First-principles data

HSEsol run on wolframite InTaO4 in P2/c, No. 13, at the lattice parameters of YTaO4 finished: computed smallest direct gap = 4.807 eV
GW (G0W0 from PBEsol) run on zinc-blende BeSe in F-43m finished: computed smallest direct gap = 5.796 eV [experiment: smallest direct gap 5.5 eV (zincblende, direct gap at zone centre)]
PBE0@PBE run on cubic BAs in F-43m, No. 216, P = 12 GPa finished: computed smallest direct gap = 4.836 eV [experiment: BAs (F-43m) at ambient pressure: smallest direct gap 4.12 eV (298 K, ellipsometry)]
GW (G0W0 from PBEsol) run on RbYS2 in R-3m, No. 166 finished: computed smallest direct gap = 4.369 eV
HSE06 run on zinc-blende GaP in F-43m, -3% biaxial strain in the (111) plane, other dimensions held finished: computed smallest direct gap = 3.226 eV [experiment: unstrained GaP (zincblende, F-43m): smallest direct gap 2.8 eV (0 K)]
PBEsol run on PbFCl-type BaFI finished: computed smallest direct gap = 3.759 eV
PBE run on wurtzite CdTe finished: computed smallest direct gap = 0.646 eV [experiment: CdTe (P63mc): band gap 1.47 eV (film, UV-Vis absorption)]
HSE06@PBE run on rock-salt SrS in Fm-3m finished: computed smallest direct gap = 3.985 eV [experiment: smallest direct gap 4.83 eV (NaCl type, single crystal, 2 K, direct gap at X point)]